First-principles data

formula & space group & system & functional & remark & result & observed \\
\hline
sodium lanthanum sulfide & R-3m & - & DFT (PBEsol) & - & elastic stiffness constant C$_{33}$ 49.95 GPa; elastic stiffness constant C$_{44}$ 21.00 GPa; VRH Poisson's ratio 0.252; isotropic aggregate V$_{P}$ 4.439 km/s; shear sound speed (polycrystalline) 2.556 km/s; Debye characteristic temperature from elastic data 289.9 K & - \\
TiNbN$_{2}$ & P-6m2 & - & r2SCAN meta-GGA & - & elastic stiffness constant C$_{13}$ 109.8 GPa; elastic stiffness constant C$_{33}$ 788.9 GPa; elastic stiffness constant C$_{44}$ 135.4 GPa; direction-averaged Drude plasma frequency 3.342 eV; ω$_{p}$ (basal plane) 3.687 eV; bare c-axis plasma frequency ω$_{p}$,c 2.514 eV & Ti0.5Nb0.5N (alloy, Fm-3m): plasma energy 8.67 eV (film, ellipsometry), plasma energy 8.57 eV (film, ellipsometry) \\
potassium lanthanum sulfide & R-3m & ε$_{biax}$ = +3% in the (0001) plane & DFT (PBEsol) & - & atomic volume 29.1 Å3/atom & unstrained KLaS2 (R-3m): volume 28.79 Å³/atom (300 K, diffraction) \\
B2NP & I-42d & +1.5% biaxial strain in the (110) plane & GLLB-SC & - & m$_{h}$* (harmonic average over directions) 0.778 m0 & - \\
WNb$_2$CN$_2$ & P3m1 & - & DFT (PBE) & - & atomic volume 10.8 Å3/atom & - \\
Ti$_{2}$Pt$_{2}$GeSi & P-4m2 & - & SCAN & - & calculated lowest direct band-gap energy E$_{dir}$ 1.167 eV & - \\
wurtzite zinc(II) oxide & P6$_{3}$mc & P = 2 GPa & GLLB-SC & - & m$_{h}$* (harmonic average over directions) 0.674 m0 & ZnO (P63mc) at ambient pressure: hole mass 0.59 m_e (overall value) \\
CdZnS2 & R3m & - & HSE03 & - & calculated bandgap 2.30 eV & - \\
V$_{2}$CN & P-6m2 & - & PET-OMat-S (machine-learned potential) & - & bulk modulus K 247 GPa & - \\
PbHg$_{2}$ & P6/mmm & - & DFT-LDA & - & atomic volume 24.2 Å3/atom & - \\
rock-salt RbCl & Fm-3m & - & DFT (PBEsol) & - & Hill-averaged shear modulus G$_{H}$ 8.39 GPa; E$_{Hill}$ 21.53 GPa; elastic stiffness constant C$_{11}$ 38.89 GPa; elastic stiffness constant C$_{12}$ 5.41 GPa; elastic stiffness constant C$_{44}$ 5.08 GPa & shear modulus 7.64 GPa (rock salt, 300 K, Hill average of single-crystal elastic constants, ultrasonic pulse), Young's modulus 21 GPa (cubic, polycrystal, 293 K), C11 36.1 GPa (cubic, 298 K), C12 6.15 GPa (NaCl structure, single crystal, 298 K, adiabatic, ultrasonic), C44 4.8 GPa (rocksalt) \\
Ti2AlB & P63/mmc & - & MACE-MPA-0 (machine-learned potential) & - & enthalpy of formation -0.39 eV per atom & - \\
B3 aluminum arsenide & - & uniaxial [001] strain of +1.5% & DFT (PBEsol) & without LO-TO splitting & maximum zone-center phonon frequency (no LO-TO splitting) 353 cm^-1 & unstrained AlAs (zinc blende, F-43m): highest zone-centre phonon 363 cm⁻¹ (Raman) \\
wurtzite silicon carbide & - & ε$_{biax}$ = +1.6% in the (0001) plane & Tersoff (force field) & - & atomic volume 10.7 Å3/atom & unstrained SiC (P63mc): volume 10.34 Å³/atom (diffraction) \\
Cu$_{2}$InGaO$_{4}$ & R-3m & - & DFT (PBEsol) & - & density ρ 6.338 g/cm^3; avg. NN distance r$_{NN}$ 1.899 Å; lattice constant a 3.137 Å; lattice parameter c 34.63 Å; average distance from the Ga site to its 6 nearest neighbors 2.047 Å & - \\
CaNi$_{2}$Si$_{2}$ & I4/mmm & - & DFT (PBEsol) & without LO-TO splitting & maximum zone-center phonon frequency (no LO-TO splitting) 361 cm^-1 & - \\
hexagonal lanthanum oxysulfide & - & - & DFT (PBEsol) & - & lattice constant a 4.016 Å; lattice parameter c 6.872 Å; density ρ 5.916 g/cm^3; avg. NN distance r$_{NN}$ 2.520 Å; smallest first-neighbour distance of sulfur 3.011 Å; distance from sulfur to the furthest atom in its first coordination sphere 3.011 Å & a = 4.051, c = 6.943 Å (A-type rare earth oxide), density 5.87 g/cm³ (293 K) \\
GeSnSSe & R3m & - & DFT (PBEsol) & - & elastic stiffness constant C$_{44}$ 40.37 GPa; VRH Poisson's ratio 0.244; isotropic aggregate V$_{P}$ 4.035 km/s; shear sound speed (polycrystalline) 2.349 km/s; Debye characteristic temperature from elastic data 273.6 K & - \\
AlB2-type molybdenum diboride & - & P = 10 GPa & DFT-LDA & - & density of electronic states g(E) within roughly 0.2 eV on either side of the Fermi level 0.467 states/eV per atom; average Fermi velocity 6.754 10⁵ m/s & - \\
rock-salt HfC & Fm-3m & - & PET-OMat-S (machine-learned potential) & - & enthalpy of formation -1.01 eV per atom & formation enthalpy -208 kJ/mol (298 K) \\
Ta$_{2}$TiCN$_{2}$ & P-6m2 & - & PET-MAD-S 1.6 (machine-learned potential) & - & enthalpy of formation -1.16 eV per atom & - \\
AuCu3-type YSn$_{3}$ & Pm-3m & - & PET-MAD-S 1.6 (machine-learned potential) & - & isotropic aggregate V$_{P}$ 3.112 km/s; shear sound speed (polycrystalline) 1.177 km/s; Debye characteristic temperature from elastic data 134.3 K & Debye temperature 210 K (calorimetric) \\
MgZn$_{2}$S$_{2}$Te & P3m1 & keeping the CdZn$_{2}$S$_{2}$Te lattice & HSE06 hybrid DFT & - & calculated bandgap 1.44 eV & - \\
antifluorite beryllium carbide & - & - & DFT (PBE) & - & calculated lowest direct band-gap energy E$_{dir}$ 4.125 eV & - \\
AlBN$_{2}$ & R3m & +1.6% (0001) biaxial strain, out-of-plane dimension fixed & HSE06@PBE & - & calculated lowest direct band-gap energy E$_{dir}$ 5.376 eV & - \\
Hf$_{2}$CP & P-3m1 & - & DFT (PBE) & - & Debye characteristic temperature from elastic data 374.5 K & - \\
RhNiAl2 & P4/mmm & - & DFT (PBEsol) & - & Debye characteristic temperature from elastic data 496.6 K & - \\
CaF2-type cobalt disilicide & - & uniaxial [110] strain of +2% & PET-MAD-S 1.6 (machine-learned potential) & - & lowest q = 0 optical phonon frequency ν$_{opt}$ (minus sign if imaginary) 284.1 cm^-1 & - \\
NaCl-type strontium selenide & - & - & DFT (PBE) & - & calculated bandgap 2.25 eV & band gap 3.81 eV (NaCl structure, 2 K, indirect, X-Gamma) \\
Sb$_{2}$AlNAs$_{2}$ & I-4m2 & - & PET-MAD-S 1.6 (machine-learned potential) & doubtful: it relaxed to a cell whose proportions differ from the given one's by over 8% & atomic volume 23.2 Å3/atom & - \\
lonsdaleite-type tin & - & - & DFT (PBEsol) & - & bulk modulus K 42 GPa & Sn (I41/amd): bulk modulus 53 GPa \\
NaCl-type barium telluride & - & ε$_{biax}$ = -1% in the (001) plane & revPBE & - & calculated bandgap 1.37 eV & - \\